{"formula": "Zn2SiGeN4", "sg": "Pc", "case": "+2% biaxial strain in the (001) plane", "xc": "GGA-PBEsol", "theoretical smallest direct gap [eV]": 2.485}
{"formula": "α-Si3N4", "sg": "P31c, No. 159", "case": "under biaxial strain of +1.5% in the (0001) plane", "xc": "GGA-PBE", "theoretical smallest direct gap [eV]": 4.424, "lab value": "unstrained Si3N4 (P31c): optical gap = 5.6 eV (powder, diffuse reflectance edge)"}
{"formula": "In2CH2", "sg": "I-4m2, No. 119", "xc": "PBE0", "theoretical smallest direct gap [eV]": 2.491}
{"formula": "KNaZn2F6", "sg": "Fm-3m, No. 225", "xc": "HSE06@PBE", "theoretical smallest direct gap [eV]": 5.875}
{"formula": "GeHf2N4", "sg": "Pm, No. 6", "xc": "GGA-PBEsol", "theoretical smallest direct gap [eV]": 1.349}
{"formula": "V2O5", "sg": "C2/c, No. 15", "case": "using the Ta2O5 cell parameters", "xc": "r²SCAN", "theoretical smallest direct gap [eV]": 1.834, "lab value": "unstrained V2O5 (Pmmn): smallest direct gap = 2.3 eV (powder, diffuse reflectance)"}
{"formula": "open-framework Si (Si24)", "sg": "Cmcm", "case": "+3% biaxial strain in the (100) plane", "xc": "r²SCAN+rVV10", "theoretical smallest direct gap [eV]": 0.900, "lab value": "unstrained Si (Cmcm): smallest direct gap = 1.51 eV (single crystal, optical absorption)"}
{"formula": "Hf2N2Se", "sg": "P-3m1", "xc": "r²SCAN", "theoretical smallest direct gap [eV]": 2.190}